DFT results

Au2NiAg (F-43m); LDA (remark: doubtful); density of states within about 0.2 eV of the Fermi level 0.453 states/eV per atom
B2 GdCu, under 4 GPa; PBE (remark: doubtful); density of states within about 0.2 eV of the Fermi level 0.841 states/eV per atom; mean Fermi velocity 4.481 10⁵ m/s
NbReS2Te2 (P-6m2); PBE; density of states within about 0.2 eV of the Fermi level 0.985 states/eV per atom
PtNiGeSi (Pm); LDA; density of states within about 0.2 eV of the Fermi level 0.274 states/eV per atom
TaO2 (tantalum dioxide) (P42/mnm), lattice parameters set to HfO2 values; LAK; density of states within about 0.2 eV of the Fermi level 0.668 states/eV per atom
CrSe (chromium(II) selenide) (P63/mmc); LAK; density of states within about 0.2 eV of the Fermi level 1.280 states/eV per atom; mean Fermi velocity 2.354 10⁵ m/s; spin polarisation near the Fermi level -5.48 %; largest spin moment on one atom 3.782 μB [measured: ordered moment = 2.9 μB (powder, for Cr, in the basal plane, neutron diffraction)]
CuIn intermetallic (Imma), lattice parameters set to AuIn values; PBEsol; density of states within about 0.2 eV of the Fermi level 0.354 states/eV per atom; mean Fermi velocity 9.558 10⁵ m/s
AuAg2Sn intermetallic (Pmm2), biaxial ε_∥ = +0.8%, (010) plane; SCAN; density of states within about 0.2 eV of the Fermi level 0.279 states/eV per atom
WMoN2 (Pmc21); WC; density of states within about 0.2 eV of the Fermi level 0.412 states/eV per atom
barium calcium ruthenium oxide (BaCaRu2O6) (P4/mmm); PBEsol; density of states within about 0.2 eV of the Fermi level 0.520 states/eV per atom; spin polarisation near the Fermi level 5.89 %; largest spin moment on one atom 1.161 μB
Ti4Si3Ge (Fmmm); r²SCAN; density of states within about 0.2 eV of the Fermi level 0.559 states/eV per atom
1T'-tantalum ditelluride, +2% [100] uniaxial strain; LDA (VWN); density of states within about 0.2 eV of the Fermi level 0.360 states/eV per atom
Mo2NbN3 (Immm); WC; density of states within about 0.2 eV of the Fermi level 0.618 states/eV per atom
Hf2ZrSe4Te2 (C2/m); PBEsol; density of states within about 0.2 eV of the Fermi level 0.192 states/eV per atom
CuCrSe2 (R-3m); r²SCAN; density of states within about 0.2 eV of the Fermi level 0.194 states/eV per atom; mean Fermi velocity 4.318 10⁵ m/s; spin polarisation near the Fermi level 71.40 %; largest spin moment on one atom 3.314 μB
Si3C (R3m), under 5 GPa; r²SCAN; density of states within about 0.2 eV of the Fermi level 0.168 states/eV per atom; mean Fermi velocity 7.181 10⁵ m/s
W2Mo intermetallic (Fmmm), +0.75% [010] uniaxial strain; PBEsol; density of states within about 0.2 eV of the Fermi level 0.498 states/eV per atom; mean Fermi velocity 7.695 10⁵ m/s; energy relative to the unstrained cell 1.031 meV/atom; uniaxial stress, positive in tension 2.943 GPa
IrCuAl2 intermetallic (P4/mmm); PBE; density of states within about 0.2 eV of the Fermi level 0.286 states/eV per atom; shear modulus (Hill average) 72.04 GPa; Young's modulus (Hill average) 188.7 GPa; elastic constant C11 236.0 GPa; elastic constant C12 126.2 GPa; elastic constant C13 141.7 GPa
WMoCo6 intermetallic (P-6m2); r2SCAN+rVV10; density of states within about 0.2 eV of the Fermi level 0.642 states/eV per atom; spin polarisation near the Fermi level 21.39 %; largest spin moment on one atom 0.801 μB
gallium aluminum arsenide (GaAl3As4) (P2/m), +2% (100) biaxial strain, out-of-plane dimension fixed; PBE; density of states within about 0.2 eV of the Fermi level 0.322 states/eV per atom; energy relative to the unstrained cell 7.838 meV/atom; mean in-plane stress, positive in tension 3.136 GPa
ReSeTe, nanosheet; LDA (remark: doubtful); density of states within about 0.2 eV of the Fermi level 0.916 states/eV per atom
TaNb3N4 (P-6m2), +1.5% uniaxial strain along [0001]; PBE (remark: doubtful); density of states within about 0.2 eV of the Fermi level 0.077 states/eV per atom
SrGa2 (strontium digallide) (P6/mmm), +0.8% [1-100] uniaxial strain; r²SCAN; density of states within about 0.2 eV of the Fermi level 0.389 states/eV per atom; mean Fermi velocity 5.986 10⁵ m/s; energy relative to the unstrained cell 0.580 meV/atom; uniaxial stress, positive in tension 0.919 GPa
CaBAs (C2/m); PBEsol; density of states within about 0.2 eV of the Fermi level 0.721 states/eV per atom
cadmium lead selenide (CdPbSe2) (P4/mmm), under 4 GPa; WC; density of states within about 0.2 eV of the Fermi level 0.166 states/eV per atom; mean Fermi velocity 6.670 10⁵ m/s
Ge2SbGaTe5 (P3m1), biaxial ε_∥ = -1.2%, (0001) plane; r²SCAN (remark: doubtful: the k-mesh, or the interpolation on it, may be too coarse); density of states within about 0.2 eV of the Fermi level 0.286 states/eV per atom
CoPtNiAl3 intermetallic (Amm2); LDA; density of states within about 0.2 eV of the Fermi level 0.649 states/eV per atom; spin polarisation near the Fermi level -4.40 %; largest spin moment on one atom 0.113 μB
praseodymium aluminum carbide (Pr3AlC) (Pm-3m); PBE+U; density of states within about 0.2 eV of the Fermi level 0.631 states/eV per atom; spin polarisation near the Fermi level 0.88 %; largest spin moment on one atom 1.942 μB
manganese iron silicide (MnFe2Si) (Fm-3m), -2% [111] uniaxial strain; LDA; density of states within about 0.2 eV of the Fermi level 0.969 states/eV per atom; mean Fermi velocity 1.382 10⁵ m/s; spin polarisation near the Fermi level 97.84 %; largest spin moment on one atom 2.710 μB
copper gold chloride (Cu3AuCl4) (I4/mmm); GFN1-xTB (tight binding); density of states within about 0.2 eV of the Fermi level 0.067 states/eV per atom; shear modulus (Hill average) 15.17 GPa; Young's modulus (Hill average) 42.79 GPa; elastic constant C11 109.4 GPa; elastic constant C12 73.67 GPa; elastic constant C13 58.32 GPa
B2 CuZn, biaxial ε_∥ = -3.6%, (110) plane; r²SCAN; density of states within about 0.2 eV of the Fermi level 0.228 states/eV per atom; mean Fermi velocity 13.75 10⁵ m/s; energy relative to the unstrained cell 29.63 meV/atom; mean in-plane stress, positive in tension -11.95 GPa
strontium platinum arsenide (SrPtAs) (P63/mmc), -3.6% [1-100] uniaxial strain; r²SCAN; density of states within about 0.2 eV of the Fermi level 0.535 states/eV per atom; energy relative to the unstrained cell 10.36 meV/atom; uniaxial stress, positive in tension -4.090 GPa